α-pentatantalum trisilicide (I4/mcm, No. 140), -1% isotropic strain within the (110) plane; DFT (PBE); volume: 16 Å³ per atom [experiment: unstrained Ta5Si3 (I4/mcm): volume = 15.44 Å³/atom (diffraction)]
β′-AgZn (Pm-3m); SevenNet-0 (machine-learned potential); volume: 16 Å³ per atom [experiment: volume = 15.72 Å³/atom (diffraction)]